First-principles data

Ti4CoNiAl5 (Pm); GGA-PBEsol; density of states within about 0.4 eV of the Fermi energy 0.616 states/eV per atom; G_VRH 77.66 GPa; Hill-averaged Young's modulus 192.8 GPa; maximum zone-centre vibrational frequency of the computational cell 378.8 1/cm; ΔE_mix vs. P2/m Ti4Co2Al5 and P2/m Ti4Ni2Al5 -3.136 meV atom⁻¹; VRH Poisson's ratio 0.241
trimanganese silicide (Mn3Si) (P4/mmm, No. 123), Ge substituting for Si, 1 out of 8; GGA-PBEsol; substitution energy E_sub 1.08 eV
lanthanum lutetium oxide (LaLuO3) (R-3, No. 148), (0001) surface plane, 10.2 Å thick film; HSE06; theoretical bandgap energy 2.77 eV [experiment: LaLuO3 (Pnma): optical gap 5.6 eV (at an unstated temperature, on a single crystal)]
Fe5Co3PtNi (P4mm, No. 99), (110) surface plane, 5.8 Å thick film; EAM (force field); surface formation energy 1.92 J/m²
Nb5C4N (R-3m), S substituting for N, 1 in 4; HSE06 (remark: doubtful); substitution energy E_sub 1.23 eV
indium monobismuthide (InBi) (P4/nmm, No. 129); GGA-PBEsol; density of states within about 0.4 eV of the Fermi energy 0.355 states/eV per atom
Mg2NiCu (Fm-3m, No. 225); optPBE-vdW; lowest ω_opt(Γ) (< 0 if imaginary) 109.3 1/cm
CuSiO3 (Pmma), Se substituting for Cu, 1 in 8; r²SCAN+rVV10 (remark: not the ground state); net spin magnetic moment per cell 7 μB; largest atomic spin magnetic moment 0.735 μB
wolframite indium orthoniobate, Pt substituting for In, 1 out of 8; r²SCAN; theoretical energy gap between occupied and unoccupied states 0.744 eV
La8As5S3 (R-3m, No. 166); MS1; formation energy -1.92 eV atom⁻¹
In2AlF6 (C2/m, No. 12), (010) surface plane, 14.5 Å thick film; LDA (remark: doubtful: it includes the strain energy of another functional's geometry); surface formation energy 0.35 J/m²
K2CuVS4 (Fddd), (100) surface, 5.3 Å film; HSEsol; EA 3.13 eV
platinum ditelluride (PtTe2) (P6_3mc, No. 186), isolated sheet, number of layers: 2; LDA (VWN); density of states within about 0.2 eV of the Fermi energy 0.340 states/eV per atom
NbPtCu (P-6m2, No. 187), neutral Nb vacancy, 36-atom host supercell; r²SCAN; mean radial displacement of the defect's first coordination shell (positive outward) -0.046 angstrom; maximum host-atom displacement 0.224 angstrom
Ag3Al (C2/m, No. 12); HSE06; density of states within about 0.2 eV of the Fermi energy 0.234 states/eV per atom
Ca4LaSe5 (I4/mmm), (100) surface, 8.3 Å film; r²SCAN; average nearest-neighbor distance 2.885 angstrom; geometric slab thickness excluding atomic radii 6.480 angstrom; shortest interatomic distance d_min 2.824 angstrom